According to DFT-LDA, Pt3Ta (P21/m) has a V/N of 15.1 Å3/atom. Experimentally, it has a volume of 15.35 Å³/atom (diffraction).

At the vdW-DF2 level, chalcopyrite copper aluminum disulfide shows a V/N of 20.1 Å3/atom. In experiments on it, the volume is 18.57 Å³/atom (diffraction).

According to HSE06+D3, B2 TmZn has a V/N of 20.6 Å3/atom. Measurements on it find a volume of 21.70 Å³/atom (diffraction).

At the BEEF-vdW level, willemite (zinc silicate) shows a V/N of 13.0 Å3/atom. Experimentally, it has a volume of 12.46 Å³/atom (diffraction).

According to DFT-LDA, perovskite sodium manganese trifluoride has a V/N of 11.7 Å3/atom. In experiments on it, the volume is 12.76 Å³/atom (diffraction).

According to r2SCAN+rVV10, FeB-type HfSi (Pnma) has a V/N of 16.8 Å3/atom. Experimentally, it has a volume of 16.97 Å³/atom (diffraction).

According to HSEsol, Fe4P12Pr (Im-3) has a V/N of 13.4 Å3/atom. Experimentally, it has a volume of 14.03 Å³/atom (diffraction).

According to r2SCAN+D4, La3Si2 (P4/mbm) has a V/N of 28.0 Å3/atom.

At the rev-vdW-DF2 level, skutterudite rhodium triantimonide shows a V/N of 25.4 Å3/atom. As measured, it has a volume of 24.59 Å³/atom (diffraction).

At the GGA-PBEsol level, NaCl-type barium selenide shows a V/N of 35.1 Å3/atom. When it is measured, the volume is 35.94 Å³/atom (diffraction).

At the GGA-PBE level, samarium aluminate perovskite shows a V/N of 10.8 Å3/atom. Experiment gives it a volume of 10.46 Å³/atom (diffraction).

At the PBE+D3 level, L12 LaPd3 shows a V/N of 18.1 Å3/atom. Measurements on LaPd3 (Pm-3m) find a volume of 18.98 Å³/atom (diffraction).

According to optB86b-vdW, eta-AuSn4 (Ccce) has a V/N of 25.6 Å3/atom. Experiment gives AuSn4 (Aea2) a volume of 24.84 Å³/atom (diffraction).

At the PBE0 level, BaMn2Sb2 (I4/mmm) shows a V/N of 28.9 Å3/atom.

According to B3LYP, IrZr (Pm-3m) has a V/N of 18.4 Å3/atom. Experimentally, it has a volume of 18.26 Å³/atom (diffraction).

At the MS2 level, CsCl-type HoRh shows a V/N of 19.0 Å3/atom. In the lab, it shows a volume of 19.44 Å³/atom (diffraction).

According to HSE06+D3, A15 GaMo3 has a V/N of 14.3 Å3/atom. Experiment gives GaMo3 (Pm-3n) a volume of 15.06 Å³/atom (65 K, diffraction).

At the HSE06+D3 level, CaP2Zn2 (P-3m1) shows a V/N of 18.3 Å3/atom. In the lab, it shows a volume of 19.31 Å³/atom (diffraction).

According to rVV10, BiO12P3Pb3 (Cc) has a V/N of 15.2 Å3/atom.

According to r2SCANh, zinc-blende indium phosphide has a V/N of 25.6 Å3/atom. In experiments on it, the volume is 25.27 Å³/atom (diffraction).

According to r²SCAN, Ba2In2Se5 (Pbca) has a V/N of 31.6 Å3/atom. Experiment gives Ba2In2Se5 (Pbca) a volume of 30.57 Å³/atom (diffraction).

At the PBE+U level, Eu2W3O12 (C2/c) shows a V/N of 14.7 Å3/atom. When it is measured, the volume is 13.89 Å³/atom (diffraction).

At the RPBE level, cubic perovskite barium titanate shows a V/N of 13.3 Å3/atom. Experiment gives BaTiO3 (Pm-3m) a volume of 12.86 Å³/atom (diffraction).

According to rVV10, 1T-zirconium diselenide has a V/N of 26.1 Å3/atom.

According to HSE06+D3, orthorhombic LaInO3 (Pnma) has a V/N of 13.6 Å3/atom. Experiment gives LaInO3 (Pnma) a volume of 13.97 Å³/atom (295 K, diffraction).

According to r2SCANh, Magnéli phase tetratitanium heptoxide has a V/N of 10.5 Å3/atom. As measured, it has a volume of 10.60 Å³/atom (diffraction).

According to PBE0, CrAs (Pnma) has a V/N of 17.0 Å3/atom. When CrAs (Pnma) is measured, the volume is 15.57 Å³/atom (diffraction).

According to r2SCAN+D4, B2 ScAl (Pm-3m) has a V/N of 18.9 Å3/atom.

At the r2SCAN+D4 level, double perovskite cesium sodium iron chloride shows a V/N of 27.4 Å3/atom. In the lab, it shows a volume of 27.64 Å³/atom (300 K, diffraction).

According to optB88-vdW, ISSc (Pmmn) has a V/N of 29.6 Å3/atom.

According to SCAN, praseodymium arsenide (Fm-3m) has a V/N of 28.1 Å3/atom. In experiments on it, the volume is 26.96 Å³/atom (diffraction).

According to GGA-PBEsol, inverse Heusler CoFe2Ga has a V/N of 11.2 Å3/atom. When CoFe2Ga (Fm-3m) is measured, the volume is 11.99 Å³/atom (diffraction).